formula  symmetry  system  method  result  lab value
Sr<sub>2</sub>Ni<sub>2</sub>OSe<sub>2</sub>F<sub>2</sub>  I4/mmm  under 12 GPa pressure  DFT (LDA)  electronic density of states near the Fermi level (within about 0.2 eV) 0.498 states/eV per atom  -
AlSc3Ru2  P4/mmm  on the lattice of MgSc3Ru2  PBEsol+SOC  electronic density of states near the Fermi level (within about 0.2 eV) 0.545 states/eV per atom  -
zirconium carbide (Zr<sub>3</sub>C)  Immm  at the lattice parameters of Ti<sub>3</sub>C  SCAN+rVV10  electronic density of states near the Fermi level (within about 0.2 eV) 0.780 states/eV per atom; average Fermi velocity 3.770 10⁵ m/s  -
intermetallic TiRuNiZn  Pmmm  -  vdW-DF  electronic density of states near the Fermi level (within about 0.2 eV) 0.243 states/eV per atom; average Fermi velocity 3.660 10⁵ m/s  -
SrCa2LaRu  P4/mmm  -  r2SCAN+rVV10  electronic density of states near the Fermi level (within about 0.2 eV) 0.827 states/eV per atom  -
intermetallic CaLaNi  I4mm  -  DFT-r2SCAN  electronic density of states near the Fermi level (within about 0.2 eV) 1.028 states/eV per atom; direction-averaged Drude plasma frequency 3.456 eV; ħω_p,ab 3.608 eV; ħω_p,c 3.130 eV; mean ρ<sub>0</sub> × λ over crystal directions 15.61 10⁻¹⁶ Ω m²; ρλ perpendicular to the c-axis 14.45 10⁻¹⁶ Ω m²  -
intermetallic BaPdZn<sub>2</sub>  R-3m  -  vdW-DF-cx  electronic density of states near the Fermi level (within about 0.2 eV) 0.600 states/eV per atom; average Fermi velocity 4.907 10⁵ m/s  -
molybdenum nitride (MoN)  P6<sub>3</sub>/mmc  -  DFT (LDA)  electronic density of states near the Fermi level (within about 0.2 eV) 0.373 states/eV per atom  -
β-CoGa  -  +1% (111) biaxial strain  DFT-HSE06  electronic density of states near the Fermi level (within about 0.2 eV) 0.282 states/eV per atom; average Fermi velocity 4.065 10⁵ m/s; E(ε) − E(0) 2.713 meV atom⁻¹; average in-plane stress (σ<sub>xx</sub> + σ<sub>yy</sub>)/2 (tensile > 0) 3.798 GPa  -
Eu1 La1 Pt2 Zn2  P-3m1, no. 164  -  DFT-PBEsol  electronic density of states near the Fermi level (within about 0.2 eV) 0.900 states/eV per atom; degree of spin polarisation around E<sub>F</sub> 34.55 %; max. atomic spin moment m<sub>s</sub> 6.701 Bohr magnetons  -
Hf2InAlC  P4/mmm  -  rMS-RPBEl  electronic density of states near the Fermi level (within about 0.2 eV) 0.566 states/eV per atom  -
L21 NbCo<sub>2</sub>Al  -  (001) biaxial strain, ε<sub>∥</sub> = +1.6%, ε<sub>⊥</sub> = 0  rSCAN  electronic density of states near the Fermi level (within about 0.2 eV) 0.216 states/eV per atom; average Fermi velocity 4.426 10⁵ m/s; degree of spin polarisation around E<sub>F</sub> 99.94 %; max. atomic spin moment m<sub>s</sub> 1.194 Bohr magnetons  unstrained NbCo2Al (Fm-3m): ordered moment 0.67 μB (for Co)
intermetallic Hf<sub>2</sub>RhAl<sub>3</sub>  R-3m  -  SCAN  electronic density of states near the Fermi level (within about 0.2 eV) 0.695 states/eV per atom  -
ordered ZrAl<sub>0.5</sub>In<sub>0.5</sub>  I4/mmm  at the lattice parameters of Zr<sub>2</sub>ZnIn  HISS  electronic density of states near the Fermi level (within about 0.2 eV) 0.513 states/eV per atom; average Fermi velocity 5.940 10⁵ m/s  -
intermetallic SrPtZnAl<sub>2</sub>  I4mm  -  DFT-PBEsol  electronic density of states near the Fermi level (within about 0.2 eV) 0.526 states/eV per atom; Hill-averaged shear modulus G<sub>H</sub> 31.90 GPa; Hill-averaged Young's modulus 83.94 GPa; c<sub>11</sub> 105.4 GPa; c<sub>12</sub> 51.92 GPa; c<sub>13</sub> 63.78 GPa  -
intermetallic Nb<sub>4</sub>CuSn  I422  -  AM05  electronic density of states near the Fermi level (within about 0.2 eV) 0.800 states/eV per atom  -
ordered MoSe<sub>0.5</sub>Te<sub>1.5</sub>  Pm  [100] axis strained uniaxially by +3%  r2SCAN+rVV10  electronic density of states near the Fermi level (within about 0.2 eV) 0.309 states/eV per atom; E(ε) − E(0) 7.740 meV atom⁻¹; uniaxial stress (tension positive) 3.288 GPa  -
Ba2MoZnN  P4/mmm  -  DFT-r2SCAN  electronic density of states near the Fermi level (within about 0.2 eV) 0.534 states/eV per atom; degree of spin polarisation around E<sub>F</sub> 1.22 %; max. atomic spin moment m<sub>s</sub> 2.003 Bohr magnetons  -
tantalum niobium tungsten carbide (TaNb<sub>2</sub>W<sub>3</sub>C<sub>3</sub>)  P3m1  -  DFT-r2SCAN  electronic density of states near the Fermi level (within about 0.2 eV) 0.338 states/eV per atom  -
calcium copper boride (CaCuB)  P-6m2  -  HISS  electronic density of states near the Fermi level (within about 0.2 eV) 0.514 states/eV per atom  -
Zr2InSn  P4/mmm  -  BLYP  electronic density of states near the Fermi level (within about 0.2 eV) 0.599 states/eV per atom; average Fermi velocity 4.899 10⁵ m/s  -
Ge<sub>6</sub>SiC  R3m  [0001] axis strained uniaxially by +1%  DFT-r2SCAN  electronic density of states near the Fermi level (within about 0.2 eV) 0.059 states/eV per atom; E(ε) − E(0) 1.130 meV atom⁻¹; uniaxial stress (tension positive) 1.861 GPa  -
barium ruthenium iridium germanide (BaRuIrGe<sub>2</sub>)  I-4m2  -  DFT-r2SCAN  electronic density of states near the Fermi level (within about 0.2 eV) 0.385 states/eV per atom; direction-averaged Drude plasma frequency 3.503 eV; ħω_p,ab 2.963 eV; ħω_p,c 4.388 eV; mean ρ<sub>0</sub> × λ over crystal directions 21.28 10⁻¹⁶ Ω m²; ρλ perpendicular to the c-axis 30.42 10⁻¹⁶ Ω m²  -
Ti2N  R-3m  -  DFT-PBEsol  electronic density of states near the Fermi level (within about 0.2 eV) 0.790 states/eV per atom; average Fermi velocity 3.084 10⁵ m/s; direction-averaged Drude plasma frequency 4.404 eV; ħω_p,ab 4.255 eV; ħω_p,c 4.690 eV; mean ρ<sub>0</sub> × λ over crystal directions 9.012 10⁻¹⁶ Ω m²  -